First-principles data

Formula  Symmetry  Theory  Result  observed
Li2CdGeO4  Pmn21  DFT-HSE06  computed electronic band gap 4.18 eV  -
rhombohedral LiPt2Cu2  R-3m, No. 166  DFT-r2SCAN  ρ_el-ph (T = 300 K, lowest-resistivity direction) 3.17 uOhm cm; maximum-to-minimum directional resistivity ratio 7.16; phonon contribution to the resistivity at 77 K (Ziman formula, r2SCAN meta-GGA) 0.72 uOhm cm; r2SCAN relative temperature coefficient of the electron-phonon resistivity, d(ln ρ)/dT, at 300 K 0.361 % per K; Drude mean free time of electrons at 300 K from the r2SCAN functional 23.7 fs; r2SCAN plasma frequency 6.81 eV  -
tetragonal BeGeAs2  I-42d, No. 122  DFT-HSE06  computed minimum direct band gap 1.69 eV; theoretical density 4.87 g/cc; ΔE vs. competing phases -63 meV/atom  -
rhombohedral AgAsSe  R-3m, No. 166  r²SCAN+rVV10  average volume per atom 24.3 A^3/atom  -
tetragonal SrZrO3  I4/mcm  DFT-r2SCAN  average volume per atom 13.9 A^3/atom  SrZrO3 (Pnma): volume = 13.79 Å³/atom (diffraction)
MoReRh2  P4/mmm  DFT-r2SCAN  formation energy from the elements -0.14 eV atom⁻¹  -
CdSb2O4  C2/m  r²SCAN+rVV10  average volume per atom 15.9 A^3/atom  -
monoclinic CoAlV2O8  Cm, No. 8  DFT-r2SCAN  high-frequency dielectric constant 6.88; lowest optical phonon frequency at Γ 141 cm-1; highest phonon frequency at Γ with the non-analytical term correction 1050 cm-1; frequency of the softest polar mode 141 cm-1; static birefringence 2.68  -